Calculated properties

| Formula | Space group | System | measured | Theory | Remark | Result |
|---|---|---|---|---|---|---|
| Zr4MnRh3 | P4/mmm | (110) surface, 6.8 Å film | - | r2SCAN+rVV10 | doubtful | density of states within about 0.2 eV of the Fermi level 0.722 states/eV per atom |
| Mo | Pm-3n | - | Mo (Im-3m): volume = 15.59 Å³/atom (diffraction) | r2SCAN+SOC | - | volume 15.9 Å³/atom |
| ZnCd3Se4 | P-43m, no. 215 | neutral vacant Se site (VSe), 32-atom simulation cell | - | GW (G0W0@r2SCAN) | - | computed widest gap near the Fermi level 2.295 eV; computed gap between filled and empty levels 2.295 eV |
| TiSc4O4Se4 | C2/m, no. 12 | - | - | BEEF-vdW | doubtful: the gap is so narrow that the bands may be crossed or inverted | computed band gap 0.05 eV |
| Ga2Zn6Y | P4/mmm, no. 123 | neutral vacant Y site (VY), 36-atom simulation cell | - | PBEsol | doubtful | density of states within about 0.4 eV of the Fermi level 0.271 states/eV per atom |
| Li2CrCl4 | C2/c | K substituting for Li (6-fold site), 1 in 8 | - | r2SCAN | not the ground state | net spin moment of the cell 16 μB; largest spin moment on one atom 3.609 μB |
| Pt2Nb(110) surface | Immm, no. 71 | film thickness 11.4 Å | - | HISS | - | density of states within about 0.2 eV of the Fermi level 0.482 states/eV per atom |
| InYSe3 | P2_1/m, no. 11 | - | - | GW (G0W0@PBE) | - | computed smallest direct gap 2.311 eV |
| Ti2GeN | R-3m | - | - | HSE06 | - | computed band gap 0.00 eV |
| AgGa2Se4 | P-42m | neutral Se vacancy, 28-atom cell, from the pure elements | - | r2SCAN | - | formation energy 1.17 eV |
| In3NSb2 | I-4m2 | neutral N vacancy, 30-atom cell | - | r2SCAN | - | mean outward shift of the defect site's first shell of neighbours 0.167 Å; largest shift of a host atom 0.609 Å |
| Al6Cu3Ni2Pt | Fmm2, no. 42 | Pb at the Al position (PbAl) (next to 6 Al, 2 Cu, 4 Ni and 2 Pt), site fraction 1/12 | - | r2SCAN | - | lattice constant a 5.989 Å; lattice constant b 6.014 Å; lattice constant c 17.74 Å; mean distance from the doped site to its 14 nearest neighbours 2.862 Å; change in volume per atom 4.194 % |